Calculated properties

Ba₄AlFeNb₂O₁₂ in Amm2; HSE06; maximum local spin moment: 4.196 μB
VSnS4 in P3m1, -2.25% biaxial strain in the (0001) plane; PBEsol; maximum local spin moment: 1.017 μB
orthorhombic lanthanum manganite; r2SCAN; maximum local spin moment: 3.760 μB [expt.: ordered moment 3.7 μB (orthorhombic, for Mn, 4.2 K)]
Rb₄Cd₃MnF₁₂ (rubidium cadmium manganese fluoride) in R-3m; PBE+U; maximum local spin moment: 4.660 μB
LuCuNiO₄ (lutetium copper nickel oxide) in C2/c; r2SCAN; maximum local spin moment: 1.600 μB
BaMnSb₂ (barium manganese antimonide) in I4/mmm, under 2 GPa pressure; PBE+U; maximum local spin moment: 4.343 μB [expt.: BaMnSb2 (I4/mmm): ordered moment 3.95 μB (for Mn, at 4 K, by neutron diffraction, on a single crystal)]
Rb₅Fe₂CrO₆ (rubidium iron chromium oxide) in I-42d; r2SCAN; maximum local spin moment: 3.470 μB
Sr2HfRuO6 in P4/mmm; HSE06; maximum local spin moment: 1.508 μB
Eu₃Au₈Sn₄ intermetallic in P6₃mc; PBE+U; maximum local spin moment: 6.740 μB
V3Ni5B2 in P4/mbm; PBE; maximum local spin moment: 1.150 μB
GdFeCo₃C (gadolinium iron cobalt carbide) in P6/mmm; PBE+U; maximum local spin moment: 6.990 μB
Mn₉Co₃O₁₆ (manganese cobalt oxide) in P-4m2; PBE+U; maximum local spin moment: 4.540 μB
CrI₂ (chromium(II) iodide) in P2₁, uniaxial [100] strain of -3%; PBE+D3(BJ); maximum local spin moment: 3.374 μB; strain-induced change in total energy: 5.562 meV/atom; uniaxial stress (tension positive): -1.855 GPa [expt.: unstrained CrI2 (Cmc21): ordered moment 2.95 μB (for Cr, 8 K, time-of-flight neutron powder diffraction)]
cubic perovskite potassium manganese fluoride in Pm-3m; HSE06; maximum local spin moment: 4.624 μB [expt.: ordered moment 5.1 μB (perovskite, for Mn, neutron diffraction)]
NiBrI in R3m, -2% biaxial strain in the (0001) plane; LDA; maximum local spin moment: 1.173 μB
Sr₂MnFeO₆ (strontium manganese iron oxide) in P4/mmm; PBE; maximum local spin moment: 2.880 μB
Ag₂MnGeSe₄ in I-42m; PBE (remark: not the ground state); maximum local spin moment: 4.617 μB
Rb₂MnVF₈ (rubidium manganese vanadium fluoride) in P2/c; r2SCAN; maximum local spin moment: 3.850 μB
CaCuF₄ (calcium copper fluoride) in I4/mcm, using the CaFeF₄ cell parameters; PBEsol; maximum local spin moment: 0.714 μB
BaCr₂O₄ (barium chromium oxide) in Pmn2₁; PBE+U; maximum local spin moment: 2.930 μB
Mn₂P₃O₁₀ in P2₁/m; r2SCAN; maximum local spin moment: 4.240 μB
RbK2NiF6 in I4/m; r2SCAN; maximum local spin moment: 0.910 μB
Sr2NiMoO6 in I4/m, +1% uniaxial strain along [100]; PBEsol; maximum local spin moment: 1.545 μB [expt.: unstrained Sr2NiMoO6 (I4/m): ordered moment 1.92 μB (for Ni, 2 K, neutron powder diffraction)]
Y2FeSi3 in P63/mmc; PBE; maximum local spin moment: 1.540 μB
BaMoP₂O₈ in C2/m, (001) in-plane biaxial strain of +1.6%; LDA (remark: doubtful: differences from other cells or methods may come from unequal k-meshes, smearings or other settings); maximum local spin moment: 1.012 μB [expt.: unstrained BaMoP2O8 (monoclinic yavapaiite-type, C2/m): ordered moment 1.42 μB (for Mo, 1.5 K, neutron powder diffraction)]
FeCl₂ (ferrous chloride) in C2/m, uniaxial [010] strain of +1.5%; PBEsol (remark: not the ground state); maximum local spin moment: 3.367 μB [expt.: unstrained FeCl2 (hexagonal, R-3m): ordered moment 4.4 μB (for Fe, neutron diffraction)]
ordered K₀.₅Na₀.₅CrSe₂ in C2/m, AFM stacking of FM (001) layers; HSEsol; maximum local spin moment: 3.080 μB
AlVO₃ (aluminum vanadium oxide) in R3c; r2SCAN; maximum local spin moment: 1.514 μB
Ba2ZrVO6 in I4/mmm; PBE+U; maximum local spin moment: 0.990 μB
CrN (chromium nitride) in I4/mmm; PBE; maximum local spin moment: 2.090 μB [expt.: CrN (phase not stated): ordered moment 2.4 μB (for Cr, 77 K)]
Fe₃ScC (iron scandium carbide) in Pm-3m, using the Fe₃AlC cell parameters; PBEsol; maximum local spin moment: 0.001 μB; Voigt-Reuss-Hill Poisson ratio ν_VRH: 0.273; polycrystalline P-wave velocity: 8.356 km/s; polycrystalline shear wave velocity: 4.668 km/s; Debye temperature from elastic constants: 712.6 K
rhombohedral BiFeO3 in R3c; HSE03 (remark: not the ground state); maximum local spin moment: 4.220 μB [expt.: ordered moment 3.7 μB (perovskite, for Fe, neutron diffraction)]